Simulation summary

## Cu3SbSe4 [I-42m], +2% [001] uniaxial strain
OFR2 results
atomic volume: 22.3 Å³ per atom
measured: unstrained Cu3SbSe4 (I-42m): volume = 22.59 Å³/atom (diffraction)

## hydrogen fluoride (HF) [Fm-3m], pressurized to 1.5 GPa
rev-vdW-DF2 results
calculated minimum vertical band gap: 2.994 eV

## VAl2 [I4/mmm]
DFT (LDA) results
remark: not the ground state; doubtful
atomic volume: 14.1 Å³ per atom

## Cu4ZrS4 [I-42m]
DFT-r2SCAN results
atomic volume: 18.4 Å³ per atom

## WIrCoCu [F-43m]
DFT-HSE06 results
remark: doubtful
density of states within about 0.2 eV of the Fermi energy: 0.411 states/eV per atom
highest spin moment of any atom: 1.663 μ_B

## NbMoCo [Cm], pressurized to 2.5 GPa
DFT-HSE06 results
calculated energy band gap: 0.00 eV

## PbTaNO2 [P4/mmm], at the lattice parameters of BaTaNO2
SevenNet-l3i5 (machine-learned potential) results
bulk elastic modulus: 169 GPa

## Co5Al [P-62m], at 4 GPa
DFT-PBEsol results
ΔV/V_0: -1.763 %

## TaNbC2 [P2/m], P2/m ordering
PET-MAD-S 1.6 (machine-learned potential) results
Hill shear modulus: 131.3 GPa
Young's modulus (Voigt–Reuss–Hill average): 331.7 GPa
Poisson's ratio from the Hill-averaged bulk and shear moduli: 0.263
aggregate compressional wave velocity V_P: 6.086 km/s
polycrystalline transverse sound velocity: 3.451 km/s
Debye temperature Θ_D from the average sound velocity: 510.4 K

## BrI [Cmcm], Cmc2₁ starting structure
r2SCAN+D3(BJ) results
total-energy difference E − E_Cmcm: -0.05 meV/atom

## Ni2AuCuSn4 [P-3m1]
DFT-r2SCAN results
bulk elastic modulus: 109 GPa

## CaCoRuGe2 [I-4m2]
DFT-PBEsol results
atomic volume: 16.8 Å³ per atom

## RbNa2Au3BiSb [R3m]
DFT-PBEsol results
atomic volume: 26.8 Å³ per atom

## TiCuAl2 [P4/mmm]
DFT-HSE06 results
density of states within about 0.2 eV of the Fermi energy: 0.310 states/eV per atom
mean Fermi velocity ⟨v_F⟩: 6.383 10⁵ m/s

## Fe2PtNiN [P4/mmm], pressurized to 5 GPa
DFT-PBEsol results
unit cell dimension a: 3.769 Å
lattice parameter c: 3.761 Å
mass density: 11.80 g/cm3
average distance from each atom to its closest neighbor: 2.038 Å
shortest N–X distance (X in the first shell): 1.880 Å
longest N–X distance (X = first-shell neighbor): 1.884 Å

## Y3ScGa2Se6 [Cm], +1.6% equibiaxial strain in (100), other strain components zero
r2SCAN+SOC results
calculated energy band gap: 0.00 eV

## Zr2PtNi [Amm2]
LAK results
remark: doubtful: it includes the strain energy of another functional's geometry
E_f: -0.78 eV per atom

## HfWS2Se2 [Cm]
optB88-vdW results
density of states within about 0.2 eV of the Fermi energy: 0.562 states/eV per atom

## MoCr2C [Cmcm]
SCAN results
density of states within about 0.2 eV of the Fermi energy: 0.697 states/eV per atom

## Pt10CdIn [Cmmm], biaxial ε_∥ = +1.6%, (001) plane
vdW-DF-C09 results
density of states within about 0.4 eV of the Fermi energy: 0.875 states/eV per atom

## Rh10SnGe5 [Pm]
PET-OMat-S (machine-learned potential) results
atomic volume: 14.8 Å³ per atom

## BeMg4Te5 [I-4]
DFT-HSE06 results
calculated minimum vertical band gap: 3.398 eV

## YTaN2O [C2/m]
DFT (LDA) results
remark: doubtful: it includes the strain energy of another functional's geometry
total-energy difference E − E_Fmmm: -15.62 meV/atom

## Mg5Pd4Pt [P4/mmm]
DFT-PBEsol results
atomic volume: 15.5 Å³ per atom

## Zn2V3MnO8 [R-3m], biaxial ε_∥ = +1.5%, (0001) plane
DFT-r2SCAN results
total magnetic moment per atom: 0.71 μ_B/atom

## CoPtSn8 [C222]
PET-OMat-S (machine-learned potential) results
E_f: -0.17 eV per atom

## Pt2CoAl3 [P4/mmm]
DFT-PBEsol results
density of states within about 0.2 eV of the Fermi energy: 0.511 states/eV per atom
Hill shear modulus: 71.77 GPa
Young's modulus (Voigt–Reuss–Hill average): 192.5 GPa
c11: 295.9 GPa
c12: 131.8 GPa
c13: 179.3 GPa

## YNiIn [P6_3/mmc]
PBEsol+DMFT results
maximum PM-phase persistent d-shell moment: 0.066 μ_B
largest instantaneous d-shell moment m_inst: 1.020 μ_B
quasiparticle mass enhancement: 1.196

## NiWS4 [P2/c]
DFT-r2SCAN results
mean S-site bond distance (CN = 3): 2.335 Å

## tungsten diarsenide (WAs2) [Cmc2_1], -1.5% [001] uniaxial strain
r2SCAN-L results
calculated energy band gap: 0.00 eV

## Mg2Ru2O7 [Fd-3m]
DFT-PBEsol results
E_f: -1.54 eV per atom

## A15 tungsten, uniaxially strained by -1.5% along [110], zero transverse strain
DFT-r2SCAN results
average distance from each atom to its closest neighbor: 2.585 Å
shortest W–X distance (X in the first shell): 2.511 Å
longest W–X distance (X = first-shell neighbor): 3.100 Å